Calculated properties

compound, space group, system, observed, theory, remark, result
SrSnS₃, R3m, -, -, PET-OMat-S (machine-learned potential), -, volume 24.5 Å³/atom
CeAsO₄, I4₁/a, -, -, MACE-MPA-0 (machine-learned potential), -, lowest optical phonon at the zone centre (negative if imaginary) 98.25 cm⁻¹
ordered Cs₀.₅Rb₀.₅PbCl₃, P4/mmm, -, -, PET-OMat-S (machine-learned potential), -, volume 37.5 Å³/atom
Sr₃SSe₂, P6̄m2, -, -, PET-OMat-S+D3(BJ) (machine-learned potential), without LO-TO splitting, top optical phonon 266 cm-1
scotlandite (PbSO₃), -, -, -, DFT (PBE), -, calculated smallest direct gap 3.327 eV
CoNi₂Pd, Cmmm, -, -, DFT (PBE), -, net moment 0.86 μB/atom
Cr₃Hf₂ZrN₆, Amm2, "[010], [100] shear strain component = +1.5%", -, DFT (PBEsol), -, mean distance to the nearest neighbour 2.080 Å; shortest distance from Cr to its first shell of neighbours 1.972 Å; longest distance from Cr to its first shell of neighbours 2.221 Å
HgPtAs, P4/nmm, under an applied pressure of 1.5 GPa, -, DFT (PBEsol), -, volume 18.1 Å³/atom
In2VPO8, Amm2, +2.4% biaxial strain in the (001) plane, -, MS2, -, hole mass (harmonic mean over directions) 1.599 m_e
CoAgSi2, Pmc21, -3% biaxial strain in the (100) plane, -, DFT (PBEsol), -, volume 13.5 Å³/atom
MgInAlO₄, R3m, under an applied pressure of 3 GPa, -, SevenNet-l3i5 (machine-learned potential), -, volume 11.3 Å³/atom
SiGe, Pmma, "-3% biaxial strain in the (010) plane, other dimensions held", "Si0.5Ge0.5 (diamond-type random alloy, Fd-3m): highest zone-centre phonon = 490 cm⁻¹ (film, 300 K, Raman scattering)", PET-OMAD-S (machine-learned potential), without LO-TO splitting, top optical phonon 521 cm-1